Computed values

Task: estimate the DFT-HSE06 result for AsS2 [P21, No. 4] (remark: doubtful: it includes the strain energy of another functional's geometry).
Answer: ΔE_f -0.09 eV/atom

Q: What does DFT-PBEsol give for In3AlRh2Ir2Fe4Hf4 [Fmm2, No. 42]?
A: The ΔE_f is -0.50 eV/atom.

Q: What does DFT-r2SCAN give for ScNbO4 [C2/m]?
A: The ΔE_f is -3.35 eV/atom.

Q: What does DFT-PBEsol give for wolframite-type nickel(II) tungstate (remark: not the ground state)?
A: The ΔE_f is -1.71 eV/atom.
When NiWO4 (P2/c) is measured, the formation enthalpy is -1130 kJ/mol (298 K, Kubaschewski's thermochemical tables).

Q: What does PET-MAD-S 1.6 (machine-learned potential) give for Zr3In4 [P4/mbm]?
A: The ΔE_f is -0.26 eV/atom.

Q: What does DFT-PBEsol give for Rh2BaB2 [I4/mmm, No. 139]?
A: The ΔE_f is -0.50 eV/atom.

Q: What does MACE-MPA-0 (machine-learned potential) give for ramsdellite titania?
A: The ΔE_f is -3.15 eV/atom.
In experiments on TiO2 (rutile, P42/mnm), the formation enthalpy is -930 kJ/mol, or -3.2 eV/atom.

Q: What does MACE-MPA-0 (machine-learned potential) give for Al3Ni2Pt [P-3m1, No. 164]?
A: The ΔE_f is -0.76 eV/atom.

Task: estimate the DFT-HSE06 result for ZrAg3KSe4 [P-43m, No. 215].
Answer: ΔE_f -0.90 eV/atom

Q: What does DFT-PBEsol give for Hf4FeGa [P4/mcc]?
A: The ΔE_f is -0.31 eV/atom.

Task: estimate the DFT-r2SCAN result for Al2In3P2As3 [Imm2, No. 44].
Answer: ΔE_f -0.48 eV/atom

Task: estimate the MACE-MPA-0 (machine-learned potential) result for VIr5 [Cmmm].
Answer: ΔE_f -0.31 eV/atom